MgSiSe3 [No. 148]; PET-OMAD-S (machine-learned potential) (remark: without LO-TO splitting); highest-frequency Γ mode without LO–TO splitting 396 cm⁻¹
B2 MgY [No. 221], +0.8% uniaxial strain along [110]; AM05; electronic density of states near the Fermi level (within about 0.2 eV) 1.243 states/eV per atom; mean magnitude of the group velocity on the Fermi surface 2.925 10⁵ m/s; orientationally averaged unscreened plasma frequency 3.835 eV; direction-averaged resistivity scaling figure of merit (ρ_0λ) 11.26 10⁻¹⁶ Ω m²; E_strain 0.283 meV atom⁻¹; uniaxial stress σ (positive in tension) 0.458 GPa
Al4P3As [No. 160]; DFT (PBEsol); enthalpy of formation -0.53 eV/atom
AuGaPAs [No. 156], on the lattice of InGaPAs; r2SCAN meta-GGA; electronic density of states near the Fermi level (within about 0.2 eV) 0.773 states/eV per atom; mean magnitude of the group velocity on the Fermi surface 4.062 10⁵ m/s
cubic rhenium trioxide, -1.5% uniaxial strain along [110]; PET-OMAD-S (machine-learned potential) (remark: without LO-TO splitting); highest-frequency Γ mode without LO–TO splitting 738 cm⁻¹
osmium [No. 194]; r2SCAN meta-GGA; electronic density of states near the Fermi level (within about 0.2 eV) 0.554 states/eV per atom; mean magnitude of the group velocity on the Fermi surface 8.214 10⁵ m/s; orientationally averaged unscreened plasma frequency 8.616 eV; ω_p (basal plane) 8.086 eV; free-carrier plasma energy in the c direction 9.588 eV; direction-averaged resistivity scaling figure of merit (ρ_0λ) 5.586 10⁻¹⁶ Ω m²
Al2SbAs [No. 115]; LAK; ΔH_mix relative to AlAs (F-43m) and AlSb (F-43m) 45.37 meV atom⁻¹
ScAlN2 [No. 156]; DFT (PBEsol) (remark: doubtful); hole effective mass (harmonic mean over directions) 7.816 m₀
CdBeSSe [No. 156]; DFT-LDA; enthalpy of formation -0.71 eV/atom
ZnTe [F-43m]; GW (G0W0@PBE); theoretical direct band gap 2.260 eV; vs measured: band gap = 2.26 eV
cubic aluminum phosphide, -2% uniaxial strain along [001]; GW (G0W0@LDA); theoretical direct band gap 3.943 eV; vs measured: unstrained AlP (F-43m): smallest direct gap = 3.6 eV (298 K, at zone centre)
NaGe3 [Pm-3m]; PBE+D3(BJ); enthalpy of formation 0.06 eV/atom